DFT results

Task: estimate the DFT-HSE06 result for MgPtGa3 (I4mm).
Answer: ΔHf -0.48 eV atom⁻¹

Q: What does GLLB-SC give for orthorhombic AlBN2 (Pmn2_1) (+1% biaxial strain in the (100) plane)?
A: The calculated bandgap is 6.75 eV.

Q: What does DFT-PBEsol give for AsSeO (I4/mmm) (remark: without LO-TO splitting)?
A: The highest-frequency Γ mode without LO–TO splitting is 397 1/cm.

Task: estimate the PET-MAD-S 1.6 (machine-learned potential) result for Li4BaSb2 (R-3m).
Answer: minimum optical phonon frequency ω_min at the Γ point (imaginary modes negative) 61.44 1/cm

Q: What does DFT-r2SCAN give for tetragonal AgCuZnGeTe4 (I-4) (+1.5% biaxial strain in the (001) plane)?
A: The density of states N(E) averaged over approximately EF ± 0.2 eV is 0.075 states/eV per atom, the total energy per atom referenced to zero strain is 2.208 meV/atom and the average in-plane normal stress (+ tensile, − compressive) is 0.801 GPa.

Q: What does AM05 give for orthorhombic ordered SrSi1.5Ge0.5 (Pmm2)?
A: The volume per atom is 23.2 Å³/atom.

Task: estimate the DFT-r2SCAN result for tetragonal LaCoBN (P4/nmm).
Answer: volume per atom 12.7 Å³/atom

Task: estimate the DFT-HSE06 result for chalcopyrite copper aluminum diselenide (+2.25% uniaxial strain along [110]).
Answer: minimum optical phonon frequency ω_min at the Γ point (imaginary modes negative) 61.54 1/cm

Q: What does SevenNet-l3i5 (machine-learned potential) give for tetragonal YCo2BSi (I4mm)?
A: The Voigt–Reuss–Hill shear modulus is 66.37 GPa, the polycrystalline Young's modulus (Hill) is 170.7 GPa, the c11 is 254.4 GPa, the c12 is 108.5 GPa, the c13 is 100.6 GPa and the c33 is 136.7 GPa.

Task: estimate the DFT-r2SCAN result for hexagonal LaPtSn (P-6m2) (-3.6% biaxial strain in the (11-20) plane).
Answer: ε⊥ (normal to the (11-20) plane) 3.978 %

Q: What does r2SCAN+D3(BJ)-ATM give for tetragonal AuAlSe2 (I-42d)?
A: The hole effective mass (harmonic mean over directions) is 0.282 m0.

Task: estimate the DFT-PBEsol result for cesium silver bismuth bromide double perovskite (at 2 GPa) (remark: without LO-TO splitting).
Answer: highest-frequency Γ mode without LO–TO splitting 196 1/cm
As measured, Cs2AgBiBr6 (Fm-3m) at ambient pressure has a highest zone-centre phonon of 177.3 cm⁻¹ (single crystal, multi-wavelength Raman spectroscopy).